With HSE06, we obtain for trigonal CsPO2 (space group P3121, No. 152) an effective mass of electrons of 3.75 m0.

With SevenNet-l3i5 (machine-learned potential), we obtain for tetragonal Ru4IrCoSi2 (space group P-4m2, No. 115) (remark: doubtful: it relaxed to a cell whose proportions differ from the given one's by over 8%) a lowest optical phonon frequency at Γ (imaginary shown as negative) of -112.2 cm-1.

With TASK, we obtain for tetragonal Na2MnSnSe4 (space group I-4, No. 82) (+2.4% uniaxial strain along [001]) a net spin moment of 0.00 μ_B/atom.

With r2SCAN+rVV10, we obtain for ScPbIO6 (space group P312) a calculated direct band gap of 2.337 eV.

Calculations on monoclinic Gd2Mn2O7 (space group C2/m, No. 12) (-3.6% uniaxial strain along [100]) with PBEsol+DMFT yield a largest persistent d-electron local moment in the paramagnet of 2.795 μB and a largest instantaneous d-shell magnetic moment of 3.086 μB.

With PBEsol, we obtain for trigonal Co3Zn2Si (space group P-3m1, No. 164) a ΔEf of -0.31 eV per atom.

With r2SCAN+rVV10, we obtain for monoclinic VMo2NbO8 (space group P2/m, No. 10) an electronic density of states near the Fermi level (within about 0.4 eV) of 0.568 states/eV per atom.

Calculations on monoclinic C18H8N4Te2 (space group C2/m, No. 12) (at 1 GPa) with rVV10 yield a V/N of 10.5 A^3/atom.

With PBEsol+U+SOC, we obtain for CeBiTe (space group P4/nmm) an electronic density of states near the Fermi level (within about 0.2 eV) of 2.846 states/eV per atom, a maximum atom-resolved spin moment of 0.614 μB and a maximum absolute m_orb over all atomic sites of 1.096 μB.

Calculations on orthorhombic Sc2AlN3 (space group Cmc21, No. 36) with PBEsol yield a V/N of 12.1 A^3/atom.

With r²SCAN, we obtain for NbGeAs (space group P4/nmm) a unit-cell parameter a of 3.584 angstrom, a cell parameter along the c axis of 7.940 angstrom, a crystal density of 7.829 g cm⁻³ and an average nearest-neighbour interatomic distance of 2.666 angstrom.

With mBJ, we obtain for triclinic Ge6TeSe3S2 (space group P1, No. 1) a calculated direct band gap of 0.379 eV.

With PET-OMat-S (machine-learned potential), we obtain for orthorhombic ZrScRu (space group Pmmm, No. 47) (remark: without LO-TO splitting) a top zone-centre optical mode of 284 cm-1.

Calculations on monoclinic SrZrFe4Ge4 (space group C2/m, No. 12) (no spin) with PBEsol yield a V/N of 15.7 A^3/atom.

Calculations on RhIrNi2Al4 (space group Pmm2) with BLYP yield a ΔEf of -0.84 eV per atom.

Calculations on cubic Tl2AgRhCl6 (space group Fm-3m, No. 225) with optB86b-vdW yield a calculated direct band gap of 0.598 eV.

Calculations on monoclinic C7H10O5 (space group P21, No. 4) (at 1.5 GPa) with rVV10 yield a V/N of 8.0 A^3/atom. When C7H10O5 (P21) at ambient pressure is measured, the volume is 9.03 Å³/atom (100 K, diffraction).

Calculations on cubic MnGa4 (space group Im-3m, No. 229) (+2% biaxial strain in the (110) plane, other dimensions held) with LDA (remark: not the ground state) yield an electronic density of states near the Fermi level (within about 0.2 eV) of 0.575 states/eV per atom, a spin polarization near the Fermi level of 25.11 %, a maximum atom-resolved spin moment of 0.333 μB, a spin-orbit-induced magnetic anisotropy energy (positive for an easy axis) of 0.000 meV per atom, a MAE per unit volume (positive for easy-axis anisotropy) of 0.000 MJ/m³ and an orbital moment m_orb of the most strongly magnetic element of -0.004 μB. In the lab, unstrained MnGa4 (cubic PtHg4 type, Im-3m) shows an ordered moment of 0.8 μB (for Mn, 1.5 K, neutron powder diffraction).

Calculations on cubic carbon dioxide (space group Fm-3m, No. 225) with r2SCAN+rVV10 yield a crystal density of 3.321 g cm⁻³, an average nearest-neighbour interatomic distance of 1.926 angstrom, a unit-cell parameter a of 4.448 angstrom and a smallest separation between any carbon atom and another atom of 1.926 angstrom. In experiments on CO2 (dry ice, Pa-3), the density is 1560 kg/m³.

Calculations on orthorhombic lanthanum diantimonide (space group Cmmm, No. 65) with PBEsol yield a calculated bandgap of 0.00 eV. In the lab, LaSb2 (Cmce) shows a band gap of 0 eV (a metal, no gap).

With v2-sregTM, we obtain for triclinic MnAu2Ag6 (space group P-1, No. 2) (+2% uniaxial strain along [100]) an electronic density of states near the Fermi level (within about 0.2 eV) of 0.331 states/eV per atom, a spin polarization near the Fermi level of -17.98 % and a maximum atom-resolved spin moment of 4.039 μB.

With MACE-MPA-0 (machine-learned potential), we obtain for orthorhombic Zr2TiNi4Si4 (space group Imm2, No. 44) a V/N of 13.9 A^3/atom.

Calculations on Mg4Be3S6Se (space group R3m) with SevenNet-0 (machine-learned potential) yield a V/N of 19.6 A^3/atom.

With r2SCAN+rVV10, we obtain for orthorhombic Co5Al6 (space group Immm, No. 71) (remark: doubtful: it includes the strain energy of another functional's geometry) a ΔEf of -0.47 eV per atom.

With PBEsol, we obtain for rhombohedral Y2CoAgO6 (space group R-3, No. 148) a ΔEf of -2.07 eV per atom.

With r²SCAN, we obtain for trigonal BaIrAlO6 (space group P-31c, No. 163) a V/N of 14.2 A^3/atom.

With optB88-vdW, we obtain for monoclinic W2VSe6 (space group C2/m, No. 12) (remark: doubtful: it includes the strain energy of another functional's geometry) a ΔEf of -0.52 eV per atom.

With SCAN+rVV10, we obtain for rhombohedral LaFBr2 (space group R3m, No. 160) a directionally averaged hole effective mass (harmonic mean) of 0.928 m0.

With r2SCAN0, we obtain for orthorhombic mercury tungstate (space group Cmcm, No. 63) (remark: doubtful: it includes the strain energy of another functional's geometry) a structural energy difference relative to the I41/a form of 25.75 meV per atom.

Calculations on tetragonal YBiO4 (space group I41/amd, No. 141) (-2.4% biaxial strain in the (001) plane, other dimensions held) with r²SCAN yield a calculated direct band gap of 1.415 eV.

With LDA, we obtain for Ti4TaAl5 (space group P4/mmm) a calculated bandgap of 0.00 eV.

With PET-OMat-S (machine-learned potential), we obtain for cubic As4GeS8 (space group F-43m, No. 216) (remark: without LO-TO splitting) a top zone-centre optical mode of 339 cm-1.